Calculated properties

With DFT-r2SCAN, we obtain for CHfNNb in #160 (lattice parameters set to HfWCN values) a DOS within ~0.2 eV of EF of 0.311 states/eV per atom and a ⟨vF⟩ of 7.057 10⁵ m/s.

Calculations on CuK2Sb in #63 ((001) plane strained biaxially by +1%) with DFT-PBE yield a mean atomic volume of 33.8 Å^3/atom.

Calculations on Ti3Co3GeSi2 in P-62m (-1.6% biaxial strain in the (0001) plane) with DFT-PBE yield a mean atomic volume of 13.1 Å^3/atom.

With DFT-r2SCAN, we obtain for rock salt neodymium monotelluride a DOS within ~0.2 eV of EF of 1.958 states/eV per atom, a ⟨vF⟩ of 1.438 10⁵ m/s, a spin polarization near EF of 84.54 % and a largest atomic spin magnetic moment of 3.456 Bohr magnetons. Experiment gives it an ordered moment of 1.1 μB (cubic, for Nd, 4.2 K).

Calculations on In2N7Sc5 in #166 ((0001) plane strained biaxially by +2.25%) with DFT-PBE yield an a of 3.319 Å, a lattice parameter c of 54.47 Å, a theoretical density of 5.296 g cm⁻³, a mean NN distance of 2.298 Å, a distance from nitrogen to the closest atom in its first coordination shell of 2.277 Å and a distance from N to its farthest first-shell neighbor of 2.359 Å.

Calculations on Ge2SSe in #11 (uniaxial ε_[010] = +1.5%, ε⊥ = 0) with GW (G0W0@PBE) yield a computed Eg^dir of 1.424 eV. In experiments on unstrained Ge2SSe (alloy, Pnma), the smallest direct gap is 1.38 eV (polarised absorption and photoreflectance).

With DFT-PBEsol, we obtain for Ca3MnO4 in P4/mmm (remark: not the ground state) a theoretical density of 3.869 g cm⁻³, a mean NN distance of 2.250 Å, an a of 3.328 Å, a lattice parameter c of 9.268 Å and an average distance from the Mn site to its 6 nearest neighbors of 2.304 Å.

Calculations on O5Sc2Sn in #63 with rigid-ion Morse (force field) yield an arithmetic mean of the Voigt and Reuss shear moduli of 70.67 GPa, a Hill Young's modulus EH of 185.9 GPa, a ν_VRH of 0.316, a longitudinal sound speed in the polycrystalline material of 7.651 km s⁻¹, a transverse sound velocity vt of the polycrystalline aggregate of 3.972 km s⁻¹ and an elastic Debye temperature θD of 557.6 K.

Calculations on Fe2SeTe in #187 (lattice parameters set to Cd2SeTe values) with DFT-PBE yield a total magnetic moment per atom of 1.71 Bohr magnetons per atom.

With DFT-PBE, we obtain for C2N3Nb4W in #187 a theoretical density of 9.415 g cm⁻³, a mean NN distance of 2.224 Å, an a of 2.970 Å, a lattice parameter c of 14.35 Å and an average distance from the W site to its 6 nearest neighbors of 2.208 Å.

With SCAN, we obtain for ZnCo3C in Pm-3m (remark: doubtful: it includes the strain energy of another functional's geometry) a formation energy from the elements of 0.08 eV/atom.

With HSE06@PBE, we obtain for Ga3InSSe3 in #156 ((0001) plane strained biaxially by -1%) a computed Eg^dir of 1.642 eV.

Calculations on MoS4Sn in #11 ((001) plane strained biaxially by -0.5%) with vdW-DF-C09 yield a computed Eg of 0.00 eV.

With SevenNet-0+D3(BJ) (machine-learned potential), we obtain for Hf2S6Zr in #148 ((0001) plane strained biaxially by +2%) a lowest Γ-point phonon frequency excluding acoustic modes (imaginary reported as negative) of 62.26 cm⁻¹.

With DFT-PBEsol, we obtain for O6Pb2ScV in #38 (remark: doubtful: it includes the strain energy of another functional's geometry) a formation energy from the elements of -2.24 eV/atom.

Calculations on BiSb3Se2Te4 in #160 with PET-OMat-S+D3(BJ) (machine-learned potential) yield a lowest Γ-point phonon frequency excluding acoustic modes (imaginary reported as negative) of 20.89 cm⁻¹.

Calculations on GaInSeTe in #156 with HSE06@PBE (remark: doubtful: the gap is so narrow that the bands may be crossed or inverted) yield a computed Eg^dir of 0.199 eV.

With DFT-PBE, we obtain for beta-Sn3N4 in P63/m a theoretical density of 5.698 g cm⁻³, a mean NN distance of 2.051 Å, an a of 8.939 Å, a lattice parameter c of 3.471 Å and a minimum pair distance r_min around Sn sites of 2.048 Å. Experiment gives Sn3N4 (γ, spinel, Fd-3m) a density of 7.42 g/cm³.

Calculations on an ultrathin sheet of boron phosphide (BP) with HSEsol yield an E_vac − E_CBM of 4.09 eV.

Calculations on Al3La2O9Y in #164 (uniaxial strain ε = +1.6% along [11-20]) with DFT-PBE yield a mh* (harmonic average over directions) of 0.880 m_0, a strain energy of 2.767 meV atom⁻¹ and a uniaxial stress (tension positive) of 5.077 GPa.

Calculations on S6Sn3Te2Zr in #8 ((001) plane strained biaxially by +1.2%) with DFT-PBE yield an a of 13.33 Å, a lattice parameter b of 8.225 Å, a lattice parameter c of 7.292 Å, a theoretical density of 4.420 g cm⁻³, a mean NN distance of 2.639 Å and a distance from zirconium to the closest atom in its first coordination shell of 2.523 Å.

With DFT-r2SCAN, we obtain for S5Ta2 in #65 a mean atomic volume of 24.6 Å^3/atom.

Calculations on Mo2O11Ta2 in #166 (uniaxial strain ε = +0.75% along [11-20]) with PBE+D3(BJ) yield an a of 5.676 Å, a lattice parameter c of 25.18 Å, a theoretical density of 5.148 g cm⁻³, a mean NN distance of 1.815 Å, a distance from tantalum to the closest atom in its first coordination shell of 1.919 Å and a distance from Ta to its farthest first-shell neighbor of 2.053 Å. Experiment gives unstrained Mo2O11Ta2 (R-3m) a = 5.625, c = 25.151 Å (296 K, powder X-ray diffraction).

With TPSS, we obtain for perovskite thallium manganese fluoride (uniaxial strain ε = +0.75% along [001]) a largest atomic spin magnetic moment of 4.487 Bohr magnetons. When unstrained TlMnF3 (cubic perovskite, Pm-3m) is measured, the ordered moment is 4.9 μB (for Mn, 4.2 K, neutron diffraction).